Simulation summary

formula  space group  system  method  cell volume per atom [Å3/atom]  observed
PNbC2  P63mc  -  PBE+D3(BJ)  11.4  -
In4GaAlN6  P3m1  -  PET-OMAD-S (machine-learned potential)  14.0  -
ZnCdTe2  P-4m2  -  PBE+D3(BJ)  31.3  -
Sn4Ge3C  P-43m  at 4.5 gigapascals  GFN1-xTB (tight binding)  22.8  -
PbSnSSe  R3m  +1.6% (0001) biaxial strain  PBE+SOC  27.6  -
LaYGa2O6  P4/mmm  -  DFT (PBEsol)  11.2  -
SnSi4Ge5  Imm2  +1% biaxial strain in the (001) plane  r2SCAN meta-GGA  22.9  -
CaZn3O4  P3m1  -  DFT (PBEsol)  13.1  -
TaVO5  Pmn21  +3% (100) biaxial strain  PET-OMat-S (machine-learned potential)  13.9  unstrained TaVO5 (Pnma): volume = 16.19 Å³/atom (diffraction)
Cr2HfO5  C2/c  -  PBE+U  11.4  -
Ga2Al2Sb3As  C2  -  DFT (PBE)  28.4  -
2H-tin disulfide  -  +2% (0001) biaxial strain  PET-OMAD-S+D3(BJ) (machine-learned potential)  21.3  -
InAlBN3  P3m1  -  DFT (PBE)  10.8  -
ScAlN2  I41/amd  -  DFT (PBE)  10.1  -
δ-tungsten mononitride  -  -  CHGNet 0.3.0 (machine-learned potential)  10.4  volume = 10.23 Å³/atom (diffraction)
SnZr2CGe2  I-4m2  -3% biaxial strain in the (001) plane  LAK  24.3  -
GeAs2CTe5  P3m1  -  rev-vdW-DF2  25.0  -
rock-salt silicon carbide  Fm-3m  -  DFT (PBEsol)  8.2  SiC (R3m): volume = 10.34 Å³/atom (diffraction)
K4CdNi3F12  R-3m  -  PBE+U  15.6  -
SnGeSeTe  R3m  +0.5% (11-20) biaxial strain  DFT (PBE)  28.4  -
Hf3CrN4  C2/m  -  DFT (PBEsol)  10.7  -
WRuN2  Pmm2  -  DFT-LDA  10.2  -
θ-tantalum nitride  -  uniaxial strain ∥ [0001]: +3.6%  r2SCAN meta-GGA  11.0  unstrained TaN (P-6m2): volume = 10.78 Å³/atom (diffraction)
Pb2Au  I4/mcm  -  DFT (PBEsol)  26.6  volume = 25.13 Å³/atom (diffraction)